Computed values

Na2ScSbS4 (P2/m), on the lattice of Na2ScSbSe4 / r²SCAN / min. optical phonon freq. at Γ (imag. as negative) -57.12 cm⁻¹ / ε∞ (isotropic average) 6.860 / direction-averaged n(0) 2.619
potassium lead antimonide K2PbSb2 (Ibam) / GGA-PBEsol / volume 41 Å³/atom
Ir3Si2Al (P4/mmm) / r²SCAN / min. optical phonon freq. at Γ (imag. as negative) 25.15 cm⁻¹
CsKTiF6 (P312), on the lattice of CsKZrF6 / GGA-PBEsol / min. optical phonon freq. at Γ (imag. as negative) 36.22 cm⁻¹ / ε∞ (isotropic average) 1.966 / direction-averaged n(0) 1.402 / signed birefringence (nε − nω) -0.025
iron nickel phosphide FeNiP (P-62m), under +5.4% shear between [11-20] and [0001] / r²SCAN / min. optical phonon freq. at Γ (imag. as negative) 117.8 cm⁻¹
HfRhIrSn (F-43m) / HISS / N(E) within ~0.2 eV of EF 0.563 states/eV per atom / average electron speed at the Fermi level 5.027 10⁵ m/s
rubidium palladium fluoride Rb2PdF5 (P4/mmm), pressure: 7.5 GPa / HSE / volume 16 Å³/atom
H2MgO2 (Cm) / DD-r²SCANH / calculated E_gap 9.0 eV
BaGeF6 (R-3m), lattice parameters set to BaSiF6 values / HSE / calculated E_gap 8.7 eV
LaIr2B2N (I4/mmm) / HSE / N(E) within ~0.2 eV of EF 0.099 states/eV per atom / polycrystalline shear modulus in the Voigt-Reuss-Hill approximation 105.9 GPa / VRH-averaged elastic modulus E 278.2 GPa / elastic constant C11 362.1 GPa / elastic constant C12 199.1 GPa / elastic constant C13 184.0 GPa
MgSn2 intermetallic (R-3m) / MS1 / volume 27 Å³/atom
Sr4BaN2Se2 (C2/m) / HSE / volume 27 Å³/atom
Pt2Si2S3O3 (Cm) / HSE (remark: doubtful: it includes the strain energy of another functional's geometry) / E_f -1.2 eV/atom
indium selenide InSe (C2/m), under biaxial strain of -0.75% in the (100) plane / optB88-vdW (remark: doubtful: it relaxed to a cell whose proportions differ from the given one's by over 8%) / E(ε) − E(0) 0.577 meV atom⁻¹ / mean biaxial stress (tension positive) -0.410 GPa
HgZn3Se3Te (Pmm2) / r²SCAN / volume 26 Å³/atom
titanium oxide Ti6O (Cmmm) / r²SCAN / E_f -0.9 eV/atom
TiSn2S3Se3 (P3m1) / DFT-LDA / min. optical phonon freq. at Γ (imag. as negative) 22.69 cm⁻¹
RhPd intermetallic (R-3m) / vdW-DF2 / N(E) within ~0.2 eV of EF 2.087 states/eV per atom / average electron speed at the Fermi level 3.130 10⁵ m/s / free-carrier plasma energy averaged over all directions 6.664 eV / intraband plasma frequency ωp (E ∥ ab) 6.675 eV / Drude plasma energy ħω_p along the c axis 6.642 eV / bulk resistivity × MFP, directional mean 4.677 10⁻¹⁶ Ω m²
Cd3HgS2Te2 (R3m) / PBEsol+D3(BJ) / min. optical phonon freq. at Γ (imag. as negative) 14.47 cm⁻¹
aluminum sulfide AlS (Fmm2) / DFT-LDA (remark: without LO-TO splitting) / highest phonon wavenumber at q = 0 (without LO–TO splitting) 507 cm⁻¹
PdAuSn intermetallic (I4mm), lattice parameters set to AgAuSn values / optB88-vdW (remark: doubtful) / average electron speed at the Fermi level 8.252 10⁵ m/s
Al2Ga2N3P (P3m1), under uniaxial strain of +1.6% in the [1-100] direction / r²SCAN / volume 13 Å³/atom
Ta2MoRh intermetallic (P4/mmm) / RPA@r²SCAN / E_f -0.3 eV/atom
ZnGeAs2 (R3m) / GGA-PBEsol (remark: metallic, and in good metals electrons carry most of the heat; the lattice part leaves out scattering by electrons, so may be too high) / min. optical phonon freq. at Γ (imag. as negative) 53.91 cm⁻¹ / direction-averaged lattice contribution to the thermal conductivity at 300 K 13.48 W/(m K) / κph(300 K) perpendicular to the c axis 14.91 W/(m K) / c-axis lattice thermal conductivity at 300 K 10.62 W/(m K) / isotopically pure lattice thermal conductivity κ_pure at 300 K, averaged over x, y and z 13.84 W/(m K) [experimental value: ZnGeAs2 (I-42d): thermal conductivity = 11 W/(m K) (300 K), thermal conductivity = 0.11 W/(cm K) (300 K); ZnGeAs2 (chalcopyrite, I-42d): thermal conductivity = 0.114 W/(cm K)]
Rb4I3BrF4 (Amm2), +1.5% uniaxial strain along [001] / CAM-B3LYP / calculated minimum direct band gap 5.719 eV
AcCsSeTe (R3m), under uniaxial strain of -1.6% in the [0001] direction / HSE / cell parameter a 4.771 Å / cell length c 25.65 Å / mass density 5.582 g/cm^3 / average nearest-neighbor distance ⟨dNN⟩ 3.344 Å / shortest Te nearest-neighbour distance 3.335 Å / distance from tellurium to the furthest atom in its first coordination sphere 3.335 Å
Nb2W4C3Si3 (P3m1) / HSE / volume 13 Å³/atom
Au3Cu intermetallic (I4/mmm), under biaxial strain of +1.2% in the (100) plane / PET-OMAD-S (machine-learned potential) (remark: without LO-TO splitting) / highest phonon wavenumber at q = 0 (without LO–TO splitting) 160 cm⁻¹
tantalum nickel silicide TaNiSi (F-43m), under biaxial strain of -2% in the (001) plane / WC / N(E) within ~0.2 eV of EF 0.723 states/eV per atom / average electron speed at the Fermi level 3.872 10⁵ m/s
zirconium titanium oxide Zr3TiO (Pm-3m) / r²SCAN / E_f -1.2 eV/atom
Ca2LiPO (P4/mmm) / r²SCAN / E_f -2.0 eV/atom
dhcp Pd (P63/mmc) / HSE12s (remark: without LO-TO splitting) / highest phonon wavenumber at q = 0 (without LO–TO splitting) 223 cm⁻¹